DFT results

γ-GeTe (space group Pnma), no spin; r²SCAN+rVV10; volume 26.8 Å³/atom [measured: GeTe (Fm-3m): volume = 26.81 Å³/atom (diffraction)]
GaAl(PO<sub>4</sub>)<sub>2</sub> (space group No. 152); HSE06; calculated least direct gap 7.20 eV
Tm<sub>5</sub>RuIn<sub>4</sub> (space group No. 123); r2SCAN; formation energy -0.58 eV/atom
CaSbO2I (space group P21/m); r²SCANh; magnetic moment 0.00 μB/atom
Ti<sub>2</sub>VC<sub>3</sub> (space group No. 71); r2SCAN; formation energy -0.83 eV/atom
alpha-CaH<sub>2</sub>; derived from the RPA on formation and cohesion (on r²SCAN's orbitals); formation energy per H atom by the RPA -0.955 eV
TlSc<sub>4</sub>S<sub>3</sub> (space group No. 194); r2SCAN; density 5.14 g/cm³; energy above competing phases 3 meV/atom; cohesive energy 5.08 eV/atom; states at Fermi level 0.52 per eV per atom
Y<sub>2</sub>HfO<sub>5</sub> (space group No. 63); HSE06; calculated band gap 5.79 eV
Li<sub>6</sub>RhIn (space group No. 160), non-spin-polarized; r2SCAN; density 3.36 g/cm³; states at Fermi level 0.428 per eV per atom
CaSi<sub>2</sub>O<sub>5</sub> (space group No. 2); derived from r²SCAN and from diffusion Monte Carlo on cohesion (with LDA's fixed nodes); cohesive energy per volume by diffusion Monte Carlo 0.618 eV/Å³
Rb<sub>2</sub>Cd<sub>3</sub>SnAs<sub>4</sub> (space group No. 8); r²SCAN+rVV10; shear modulus 20.3 GPa; Young's modulus 51 GPa
MgInAlTe<sub>4</sub> (space group No. 82); r²SCAN+rVV10; density 4.79 g/cm³; energy above competing phases -2 meV/atom; cohesive energy 3.25 eV/atom
(1 0 0)-oriented K<sub>3</sub>SbS<sub>4</sub> surface (space group No. 217); r2SCAN; surface energy 0.27 J/m2
(1 0 0)-oriented Au<sub>2</sub>ZrAl surface (space group No. 59); r2SCAN; work function 4.55 eV
NaMoO2 (space group R-3m); r²SCAN+U; bulk modulus 108 GPa
Mg<sub>5</sub>P<sub>8</sub> (space group No. 12); AFQMC on cohesion (with the RPA's size correction); cohesive energy by AFQMC 3.30 eV per atom; share of the cohesive energy that comes from correlation 53 %